DFT results

Pt4S3Se3Te2 (Cm)
functional: r2SCAN+D3(BJ)
formation energy per atom: -0.42 eV atom⁻¹

SnFe₅ (C2/m), ferromagnetically ordered
functional: hybrid DFT (HSE06)
calculated band gap Eg: 0.00 eV

CuAgS (Cmcm)
functional: DFT (r2SCAN)
average volume per atom: 18.3 Å³ per atom
measured: volume = 18.00 Å³/atom (diffraction)

MgMnIn4Se8 (R3m)
functional: PET-OMat-S (machine-learned potential)
remark: not the ground state
stiffness matrix element C44: 13.81 GPa
νH: 0.347
isotropic aggregate VP: 3.723 km s⁻¹
polycrystalline transverse sound velocity: 1.801 km s⁻¹
θD^el: 201.8 K

C₂₂H₂₄Se₄ (P-1), in the C₂₂H₂₄S₄ lattice
functional: DD-r2SCANH
calculated minimum vertical band gap: 3.166 eV

MoPbBa₂O₆ (C2/m)
functional: hybrid DFT (HSE06)
formation energy per atom: -2.26 eV atom⁻¹

MoV₂CrN₄ (P-3m1), 18% unlike-species pairs, P-3m1 ordering
functional: DFT (r2SCAN)
density: 7.225 g/cm3
mean NN distance: 2.062 angstrom

La₂UO₆ (P-3m1)
functional: LDA+U
average volume per atom: 13.9 Å³ per atom

Pt₇Ge₃Si (P-6m2)
functional: r2SCAN+D3(BJ)-ATM
formation energy per atom: -0.31 eV atom⁻¹

Pb6SnO8 (Fm-3m)
functional: DFT (r2SCAN)
νH: 0.306
isotropic aggregate VP: 4.093 km s⁻¹
polycrystalline transverse sound velocity: 2.163 km s⁻¹
θD^el: 274.2 K

CrAsS₄ (C2/m), starting from C2/m structure 1
functional: CAM-B3LYP
magnetization M: 0.50 μ_B/atom

Zr₂HfSTe₅ (Cm), +0.5% biaxial strain parallel to (001)
functional: rev-vdW-DF2
calculated band gap Eg: 0.00 eV